Calculated properties

When Hg₂La [#191] ((0001) plane strained biaxially by -2%) is calculated with PET-OMat-S (machine-learned potential), the atomic volume is 26.9 Å^3/atom. When unstrained Hg2La (P6/mmm) is measured, the volume is 25.83 Å³/atom (diffraction).
We ran PET-OMAD-S+D3(BJ) (machine-learned potential) on 3R-CuO₂Y and found that its atomic volume is 14.8 Å^3/atom.